| crystal | symmetry | case | functional | formation energy from the elements [eV per atom] | experimental value |
|---|---|---|---|---|---|
| monoclinic CdGeP2O8 | C2/m | - | r2SCAN | -2.11 | - |
| orthorhombic PtLu | Pnma | - | r2SCAN | -1.38 | formation enthalpy -236.8 kJ/mol, or -1.227 eV/atom (298 K, high temperature calorimetry) |
| hexagonal Ca6La6O27B8 | P-62m | - | r2SCAN | -3.25 | - |
| rhombohedral CdNa4As2 | R-3m | - | HSE06 | -0.45 | - |
| NiCrO4 | Cmcm | - | r2SCAN+rVV10 | -1.69 | - |
| hexagonal Cu3K2S3 | P6_3/mcm | - | r2SCAN+rVV10 | -0.71 | - |
| CaMgN | R3m | - | r2SCAN | -0.71 | - |
| monoclinic CdCs4P2 | C2/m | - | r2SCAN+rVV10 | -0.41 | - |
| tetragonal Cd2AuPtLa | I4mm | - | r2SCAN | -0.71 | - |
| RaSrZr2O6 | P4/mmm | - | r2SCAN+rVV10 | -3.60 | - |
| trigonal Al3AsO6 | P-3 | - | r2SCAN+D4 | -2.83 | - |
| Pd3P2Se6S2 | P-3m1 | - | r2SCAN+rVV10 | -0.29 | - |
| Li3Pd2Ag | P-3m1 | - | r2SCAN | -0.30 | - |
| PtS-type platinum(II) oxide | - | - | PBE | -0.24 | formation enthalpy -71.2 kJ/mol, or -0.369 eV/atom (298 K) |
| famatinite Cu3SbS4 | I-42m | - | r2SCAN | -0.31 | formation enthalpy -248 kJ/mol (powder, 298 K, EMF) |
| orthorhombic PdNaH | Cmcm | - | r2SCAN | -0.21 | - |
| hexagonal ReNb2CsSe6 | P-6 | - | r2SCAN+rVV10 | -1.03 | - |
| NaMgAs | P4/nmm | - | r2SCAN | -0.80 | - |
| tetragonal Ti2PbBaO6 | I4mm | no spin | r2SCAN | -2.97 | - |
| tetragonal Al4Ni3 | P4/mmm | - | r2SCAN | -0.58 | - |
| LiZnI5 | C2 | - | r2SCAN | -0.64 | - |
| rhombohedral Mo2ZnLi2N4 | R3m | - | PBEsol | -0.62 | - |
| RaCd2As2 | I4/mmm | - | r2SCAN+rVV10 | -0.72 | - |
| trigonal ZrBi2Ba3O9 | P3c1 | - | r2SCAN | -2.51 | - |
| monoclinic HfSc2Se4 | C2/m | - | PBEsol | -1.57 | - |
| norsethite barium magnesium carbonate | R-3m | - | r2SCAN | -2.33 | formation enthalpy -2351 kJ/mol, or -2.437 eV/atom (powder, 298.15 K, temperature dependence of the solubility product) |
| MgAu2SnS4 | I-42m | - | r2SCAN+rVV10 | -0.45 | - |
| spinel Sc2CdSe4 | - | - | r2SCAN | -1.63 | - |
| orthorhombic Sn2GaLi | Imma | - | r2SCAN+rVV10 | -0.19 | - |
| C14 Laves phase Tc2Sc | P6_3/mmc | - | r2SCAN | -0.33 | - |
| Li4Hg | I4/m | - | r2SCAN | -0.24 | - |
| monoclinic CsCl2F7 | C2/m | - | HSE06 | -1.05 | - |